Simulation summary

Compound, Space group, Case, measured, Functional, Remark, Result
AsInSi, "Imm2, #44", Li_i, -, a hydrogen-like model (on r2SCAN+rVV10's band mass), a hydrogen-like estimate, E_C − E_D 0.02 eV; depth ΔE of the deepest defect level from the closer of E_c and E_v 0.02 eV
CsCu3O2, P-3m1, (0001) surface, -, the study of adsorption in HSE06+D4 (starting from r2SCAN's structures), -, HSE06-D4 adsorption energy of CO -0.27 eV
Ba6Pt2Rh, "Pnnm, #58", (101) surface plane, -, r2SCAN, -, specific surface energy 0.38 J m⁻²
N5NaTa3, "Cmcm, #63", -, -, "r2SCAN, for its lowest face", -, E_surf 1.04 J m⁻²; work function 2.04 eV
Cd2ZnS3, Imm2, N on S's site, -, "the study of a defect (r2SCAN, against HSE06's band edges)", -, "E_form (mid-gap Fermi level, growth conditions favoring the defect) 2.70 eV"
Bi5O2S5, "C2/m, #12", -, -, r2SCAN, -, net magnetization 0.00 μB per atom
ScZn8In7P8S8, P1, (323) surface, -, r2SCAN, -, specific surface energy 0.57 J m⁻²
Cu2O2Sr, "I4_1/amd, #141", -, band gap = 3.3 eV (298 K), DD-RSH-CAM with spin-orbit coupling, -, calculated E_g 4.15 eV
Mo5Nb2Ti5, "C2/m, #12", (001) surface plane, -, r2SCAN, -, specific surface energy 2.58 J m⁻²
KMo3Te3, "P6_3/m, #176", (31-40) surface plane, -, r2SCAN+rVV10, -, specific surface energy 0.33 J m⁻²
Ba8Mn8O21, "Pm, #6", V_Mn (q = 0), -, r2SCAN+U, -, change in total supercell magnetisation on introducing a vacancy 5 μB
CTaV2, "C222_1, #20", -, -, r2SCAN, -, average surface energy of the equilibrium crystal shape 3.14 J m⁻²; fractional area of the dominant set of symmetry-equivalent faces on the Wulff polyhedron 31 %; equilibrium crystal shape (ECS) flatness 1.02; elongation of the equilibrium crystal shape 1.02; ECS sphericity 0.97; E_f of a 5 nm nanoparticle -0.096 eV per atom
Pd3Te8, "R-3, #148", -, -, r2SCAN, -, elastic shear modulus 29 GPa; modulus of elasticity in tension 76 GPa
O8Sr6Ta, "Fm-3m, #225", -, -, r2SCAN, -, E_f -3.00 eV per atom
BaCu4S4, "P-3m1, #164", -, -, r2SCAN, -, net magnetization 0.00 μB per atom
BaBiInO6Sr, "F-43m, #216", (110) surface plane, -, r2SCAN, -, specific surface energy 1.10 J m⁻²
BMg3N3, "P4/mmm, #123", -, BMg3N3 (P63/mmc): volume = 12.46 Å³/atom (diffraction), r2SCAN, -, volume per atom 10.7 Å3/atom
NiSeSn, "P2_13, #198", -, -, r2SCAN, -, bulk modulus 98 GPa
Ba3CuAg, P21/m, -, -, r2SCAN+rVV10, -, net magnetization 0.08 μB per atom
ordered BeGeAs1.5P0.5, "C2, #5", -, -, HSE06, -, calculated E_g 1.31 eV
C4OTi5, "R-3m, #166", -, -, r2SCAN, -, ρ 4.99 g/cm3; decomposition energy (negative if stable) 38 meV atom⁻¹; atomisation energy per atom 7.04 eV per atom; total DOS at the Fermi energy 0.42 per eV per atom
ordered In0.125Al0.875Si2O6, "P1, #1", -, -, r2SCAN+rVV10, -, E_f -2.83 eV per atom
spinel MgSc2Se4, "Fd-3m, #227", -, "optical gap = 2.3 eV (a weak edge, below a stronger one near 2.8 eV, at 295 K, from a Tauc plot of absorption, on a powder)", HSE06, -, calculated E_g 2.01 eV
LaSSe2, "Cmcm, #63", -, -, r2SCAN+D4, -, calculated E_g 0.00 eV